revTPSS run on RhCu3 (#25) (remark: doubtful) finished: average vF = 3.611 10⁵ m/s
HSE06 run on Cs2Na2HgAs2 (#166) finished: calculated band gap Eg = 1.3 eV
r2SCAN+SOC run on Nb2Pt (#140), at 9 GPa finished: atomic volume = 17 A^3/atom
r²SCAN run on Cd3STeSe (#8) finished: compression modulus = 49 GPa
r2SCAN+rVV10 run on TiHf2S4Se2 (#164) finished: elastic stiffness c33 = 38.07 GPa, elastic stiffness c44 = 11.24 GPa, νH = 0.217
LDA run on Mg2SiO4 (I-42d) finished: atomic volume = 11 A^3/atom; vs expt.: Mg2SiO4 (Pnma): volume 10.37 Å³/atom (295 K, diffraction)
PBEsol run on ReInAl2 (I4/mmm), on the lattice of MnInAl2 finished: electronic DOS in a window of about ±0.2 eV centered on the Fermi energy = 0.629 states/eV per atom, average vF = 3.376 10⁵ m/s
LDA run on SiSeS (P21) (remark: doubtful: it includes the strain energy of another functional's geometry) finished: formation energy from the elements = -0.5 eV/atom
HSE06 run on LaPdMnGe2 (#119), at 10 GPa finished: electronic DOS in a window of about ±0.2 eV centered on the Fermi energy = 0.224 states/eV per atom, spin polarisation of the electronic states near the Fermi level = 17.33 %, maximum local spin moment = 4.161 μB
PBEsol run on AgZn2InO4 (#121) finished: min. optical phonon freq. at Γ (imag. as negative) = 36.44 1/cm
mTASK run on FeCo3Pt2 (P2/m) finished: magnetization M = 1.7 μ_B/atom
SOGGA11 run on NbAs (I41md), +2.4% biaxial strain in the (100) plane finished: atomic volume = 18 A^3/atom; vs expt.: unstrained NbAs (I41md): volume 17.39 Å³/atom (diffraction)
LDA+SOC run on Y2SbTe (#123) finished: electronic DOS in a window of about ±0.2 eV centered on the Fermi energy = 0.401 states/eV per atom, average vF = 6.826 10⁵ m/s
PBEsol+DMFT run on ScMnGe (#189) finished: highest long-lived on-site d-electron moment in the paramagnetic (PM) phase = 3.165 μB, largest instantaneous d-shell magnetic moment = 3.403 μB
HSE06 run on TiCu4Al3 (#123) finished: compression modulus = 125 GPa
PBEsol run on Al3SbTe2 (#71) finished: compression modulus = 64 GPa
HSE06 run on Co2ZnSn (#225), +2.4% biaxial (110) strain at constant perpendicular cell length finished: calculated band gap Eg = 0.0 eV
PBEsol run on EuGe2-type barium silicide, -2.4% uniaxial deformation along [11-20] finished: atomic volume = 24 A^3/atom; vs expt.: unstrained BaSi2 (P-3m1): volume 25.20 Å³/atom (diffraction)
HSE06 run on Sc3BiSeTe5 (Cm), +2% biaxial strain in the (100) plane finished: calculated minimum vertical band gap = 1.345 eV
PBEsol run on BaCuGa3 (I4mm), on the lattice of BaCuSn3 finished: electronic DOS in a window of about ±0.2 eV centered on the Fermi energy = 0.556 states/eV per atom, direction-averaged Drude plasma frequency = 4.865 eV, ab-plane unscreened plasma frequency = 5.258 eV, Drude plasma energy ħω_p along the c axis = 3.961 eV, directionally averaged resistivity–mean free path product = 13.82 10⁻¹⁶ Ω m², resistivity–mean free path product in the basal plane = 11.96 10⁻¹⁶ Ω m²
r²SCAN run on Zr5Co (P4/mmm) (remark: without LO-TO splitting) finished: highest phonon wavenumber at q = 0 (without LO–TO splitting) = 206 1/cm
TASK run on CaMgW2O8 (#82) (remark: doubtful) finished: directional harmonic mean hole mass ⟨1/mh*⟩⁻¹ = 2.085 m₀
r²SCAN run on ScPtPdIn (#216), biaxially strained by -1.2% in the (111) plane finished: atomic volume = 17 A^3/atom
PET-OMAD-S+D3(BJ) (machine-learned potential) run on LiIO3 (P63), -0.8% biaxial strain in the (0001) plane finished: strain energy per atom = 0.690 meV atom⁻¹, mean in-plane stress σ∥ (positive = tensile) = -1.148 GPa